DFT results

formula, space group, system, theory, remark, result, lab value
LiGaC, "F-43m, #216", -, PBEsol on HSE06 bands+SOC, -, direction-averaged μ_e at 300 K 518.0 cm²/Vs; one-third of the trace of the hole mobility tensor at 300 K 194.7 cm²/Vs, -
MgCdSe2, "P-4m2, #115", -3.6% isotropic strain within the (001) plane, PBEsol on HSE06 bands+SOC, -, "direction-averaged μ_e at 300 K 390.9 cm²/Vs; electron mobility at 300 K averaged over directions in the strained plane 389.9 cm²/Vs; electron mobility μ_e normal to the strain plane at 300 K 393.0 cm²/Vs; one-third of the trace of the hole mobility tensor at 300 K 44.73 cm²/Vs; μ_p (∥ strained plane, avg., 300 K) 51.45 cm²/Vs; out-of-plane hole mobility at 300 K (normal to the strain plane) 31.30 cm²/Vs", -
NaSnP, "P3m1, #156", -, PBEsol on HSE06 bands+SOC, -, "direction-averaged μ_e at 300 K 201.5 cm²/Vs; electron mobility in the ab plane at 300 K 229.8 cm²/Vs; electron mobility along the c axis at 300 K 144.9 cm²/Vs; one-third of the trace of the hole mobility tensor at 300 K 26.82 cm²/Vs; μ_h,ab (300 K) 5.217 cm²/Vs; 300 K hole mobility along the crystallographic c axis 70.03 cm²/Vs", -
Si2CGe, I-42d, -2.25% biaxial strain in the (001) plane, PBEsol on HSE06 bands+SOC, -, "direction-averaged μ_e at 300 K 3125 cm²/Vs; electron mobility at 300 K averaged over directions in the strained plane 3095 cm²/Vs; electron mobility μ_e normal to the strain plane at 300 K 3186 cm²/Vs; one-third of the trace of the hole mobility tensor at 300 K 105.7 cm²/Vs; μ_p (∥ strained plane, avg., 300 K) 105.0 cm²/Vs; out-of-plane hole mobility at 300 K (normal to the strain plane) 106.9 cm²/Vs", -
Zn3S2Se, "R3m, #160", +4.5% isotropic strain within the (0001) plane, PBEsol on HSE06 bands+SOC, -, "direction-averaged μ_e at 300 K 399.2 cm²/Vs; electron mobility at 300 K averaged over directions in the strained plane 399.4 cm²/Vs; electron mobility μ_e normal to the strain plane at 300 K 399.0 cm²/Vs; one-third of the trace of the hole mobility tensor at 300 K 29.52 cm²/Vs; μ_p (∥ strained plane, avg., 300 K) 37.18 cm²/Vs; out-of-plane hole mobility at 300 K (normal to the strain plane) 14.20 cm²/Vs", -
InGaSSe, "Cm, #8", -, PBEsol on HSE06 bands+SOC, -, "direction-averaged μ_e at 300 K 187.5 cm²/Vs; electron mobility at 300 K averaged over directions in the strained plane 212.5 cm²/Vs; electron mobility μ_e normal to the strain plane at 300 K 137.6 cm²/Vs; one-third of the trace of the hole mobility tensor at 300 K 57.42 cm²/Vs; μ_p (∥ strained plane, avg., 300 K) 73.46 cm²/Vs; out-of-plane hole mobility at 300 K (normal to the strain plane) 25.35 cm²/Vs", -
BaCaSn, "P4/nmm, #129", -, PBEsol on HSE06 bands+SOC, -, direction-averaged μ_e at 300 K 215.5 cm²/Vs; electron mobility in the ab plane at 300 K 273.9 cm²/Vs; electron mobility along the c axis at 300 K 98.91 cm²/Vs, -
GaAl2BN4, "I-4, #82", 3 GPa, PBEsol on HSE06 bands+SOC, -, "direction-averaged μ_e at 300 K 588.7 cm²/Vs; electron mobility in the ab plane at 300 K 662.0 cm²/Vs; electron mobility along the c axis at 300 K 442.2 cm²/Vs; one-third of the trace of the hole mobility tensor at 300 K 81.77 cm²/Vs; μ_h,ab (300 K) 82.32 cm²/Vs", -
Al2PAs, P3m1, -1.5% uniaxial strain along [0001], PBEsol on HSE06 bands+SOC, -, "direction-averaged μ_e at 300 K 300.8 cm²/Vs; μ_n (∥ stress, 300 K) 115.1 cm²/Vs; average μ_e perpendicular to the stress direction at T = 300 K 393.6 cm²/Vs; one-third of the trace of the hole mobility tensor at 300 K 215.2 cm²/Vs; hole mobility along the stress direction at 300 K 98.10 cm²/Vs; μ_p (⊥ stress, avg., 300 K) 273.7 cm²/Vs", -
GaBAs2, "R3m, #160", -0.5% isotropic strain within the (10-10) plane, PBEsol on HSE06 bands+SOC, doubtful: the result may have an error that comes from the set-up or the analysis, "direction-averaged μ_e at 300 K 259.9 cm²/Vs; electron mobility at 300 K averaged over directions in the strained plane 231.1 cm²/Vs; electron mobility μ_e normal to the strain plane at 300 K 317.5 cm²/Vs; one-third of the trace of the hole mobility tensor at 300 K 891.4 cm²/Vs; μ_p (∥ strained plane, avg., 300 K) 835.9 cm²/Vs; out-of-plane hole mobility at 300 K (normal to the strain plane) 1002 cm²/Vs", -
greenockite (cadmium(II) sulfide), -, -, PBEsol on HSE06 bands+SOC, -, direction-averaged μ_e at 300 K 387.0 cm²/Vs; electron mobility in the ab plane at 300 K 390.0 cm²/Vs; electron mobility along the c axis at 300 K 381.0 cm²/Vs; electron mobility at 300 K averaged over directions in the strained plane 390.0 cm²/Vs; electron mobility μ_e normal to the strain plane at 300 K 381.0 cm²/Vs; one-third of the trace of the hole mobility tensor at 300 K 23.75 cm²/Vs, "electron mobility = 0.034 m²/(V s) (300 K, intrinsic), electron mobility = 265 cm²/(V s) (in the basal plane, 295 K, drift mobility, time of flight), electron mobility = 300 cm²/(V s) (hexagonal, 300 K), hole mobility = 50 cm²/(V s) (wurtzite, 300 K)"
P, Amm2, +1% biaxial strain in the (001) plane, PBEsol on HSE06 bands+SOC, -, "direction-averaged μ_e at 300 K 155.1 cm²/Vs; electron mobility at 300 K averaged over directions in the strained plane 159.5 cm²/Vs; electron mobility μ_e normal to the strain plane at 300 K 146.2 cm²/Vs; one-third of the trace of the hole mobility tensor at 300 K 60.81 cm²/Vs; μ_p (∥ strained plane, avg., 300 K) 62.55 cm²/Vs; out-of-plane hole mobility at 300 K (normal to the strain plane) 57.34 cm²/Vs", "unstrained P (Cmce): electron mobility = 220 cm²/(V s) (polycrystal, 295 K, Hall mobility, Hall effect); unstrained P (black, Cmce): hole mobility = 400 cm²/(V s) (polycrystal, 300 K, Hall mobility)"
NaGeP, "P63mc, #186", -, PBEsol on HSE06 bands+SOC, -, "direction-averaged μ_e at 300 K 225.5 cm²/Vs; electron mobility in the ab plane at 300 K 275.5 cm²/Vs; electron mobility along the c axis at 300 K 125.5 cm²/Vs; one-third of the trace of the hole mobility tensor at 300 K 36.60 cm²/Vs; μ_h,ab (300 K) 5.499 cm²/Vs; 300 K hole mobility along the crystallographic c axis 98.80 cm²/Vs", -
Ge3Si, "R3m, #160", -1% isotropic strain within the (0001) plane, PBEsol on HSE06 bands+SOC, doubtful, "direction-averaged μ_e at 300 K 912.7 cm²/Vs; electron mobility at 300 K averaged over directions in the strained plane 749.1 cm²/Vs; electron mobility μ_e normal to the strain plane at 300 K 1240 cm²/Vs; one-third of the trace of the hole mobility tensor at 300 K 4704 cm²/Vs; μ_p (∥ strained plane, avg., 300 K) 6448 cm²/Vs; out-of-plane hole mobility at 300 K (normal to the strain plane) 1217 cm²/Vs", "Si0.25Ge0.75 (alloy, Fd-3m): electron mobility = 370 cm²/(V s) (2.9e+16 carriers per cm³)"
wurtzite ZnS, P63mc, +1.2% uniaxial strain along [11-20], PBEsol on HSE06 bands+SOC, -, "direction-averaged μ_e at 300 K 428.1 cm²/Vs; μ_n (∥ stress, 300 K) 423.0 cm²/Vs; average μ_e perpendicular to the stress direction at T = 300 K 430.6 cm²/Vs; one-third of the trace of the hole mobility tensor at 300 K 45.62 cm²/Vs; hole mobility along the stress direction at 300 K 31.89 cm²/Vs; μ_p (⊥ stress, avg., 300 K) 52.48 cm²/Vs", "unstrained ZnS (cubic, F-43m): hole mobility = 0.001 m²/(V s), or 10 cm²/(V s) (298 K); unstrained ZnS (phase not stated): electron mobility = 0.014 m²/(V s) (293 K)"
B2PAs, "I-42d, #122", -, PBEsol on HSE06 bands+SOC, -, "direction-averaged μ_e at 300 K 1748 cm²/Vs; electron mobility in the ab plane at 300 K 2372 cm²/Vs; electron mobility along the c axis at 300 K 499.3 cm²/Vs; one-third of the trace of the hole mobility tensor at 300 K 1461 cm²/Vs; μ_h,ab (300 K) 1462 cm²/Vs; 300 K hole mobility along the crystallographic c axis 1459 cm²/Vs", -